{"formula": "ScAl3N4", "sg": "Pm-3m", "xc": "LDA", "calculated band gap E_g [eV]": 1.87}
{"formula": "LiIrGa2", "sg": "I4/mmm", "case": "neutral Li vacancy, under +1.5% of biaxial strain in the (001) plane, 32-atom cell", "xc": "GGA-PBEsol", "density of states N(E) averaged over approximately E_F ± 0.4 eV [states/eV per atom]": 0.400}
{"formula": "lead dibromide", "sg": "Cmce, #64", "xc": "rev-vdW-DF2", "remark": "doubtful: a label or description may not fit the structure that was computed", "calculated direct gap E_g,dir [eV]": 2.449, "expt.": "PbBr2 (Pnma): band gap 4.23 eV (from exciton spectrum)"}
{"formula": "indium gallium zinc oxide", "sg": "R3m, #160", "case": "cadmium-for-gallium substitution (Cd_Ga), 1 in 4", "xc": "GGA-PBEsol", "total magnetic moment per cell [μB]": 0.956, "maximum atom-resolved spin moment [μB]": 0.205}
{"formula": "periclase (magnesium monoxide)", "case": "(110) surface, 4.5 Å film", "xc": "GGA-PBE", "surface energy [J m⁻²]": 2.27, "expt.": "MgO (Fm-3m): surface energy 1.2 J/m² (298 K)"}
{"formula": "γ-TiCu(100) surface", "sg": "P4/nmm, #129", "case": "9.4 Å film", "xc": "GGA-PBE", "mean NN distance [angstrom]": 2.573, "vertical distance between the film's topmost and bottommost nuclei [angstrom]": 7.688, "shortest interatomic distance [angstrom]": 2.536}
{"formula": "Ag", "sg": "Fm-3m", "case": "(001) surface, 8.1 Å film", "xc": "r²SCAN", "electron work function [eV]": 4.11, "expt.": "work function 4.64 eV (fcc, single crystal, (001) face)"}
{"formula": "MgCdZn3Se5", "sg": "R3m, #160", "case": "nitrogen-for-selenium substitution (N_Se) (site 4 of 5), 20% N", "xc": "GGA-PBE", "remark": "doubtful: the moment doesn't fit the electron count, so bands are partly filled on this k-mesh", "total magnetic moment per cell [μB]": 0.830, "maximum atom-resolved spin moment [μB]": 0.479}
{"formula": "TiMoS3Se", "sg": "P3m1, #156", "case": "neutral sulfur-on-molybdenum antisite (S_Mo), 24-atom cell", "xc": "r²SCAN", "remark": "doubtful", "density of states N(E) averaged over approximately E_F ± 0.4 eV [states/eV per atom]": 0.441}
{"formula": "matlockite PbFCl(100) surface", "case": "4.1 Å film", "xc": "HSE", "calculated direct gap E_g,dir [eV]": 4.934, "expt.": "bulk PbFCl (P4/nmm): band gap 5.2 eV (single crystal, reflection spectroscopy)"}
{"formula": "BiAs3SeTe5", "sg": "Cm, #8", "xc": "LDA", "remark": "doubtful: the gap is so narrow that the bands may be crossed or inverted", "calculated band gap E_g [eV]": 0.08}
{"formula": "3C-carborundum(110) surface", "case": "4.6 Å film, hydrogen-capped", "xc": "rSCAN", "remark": "doubtful: it includes the strain energy of another functional's geometry", "excess energy per unit surface area vs. the bulk and free H2 molecules [J m⁻²]": -0.117}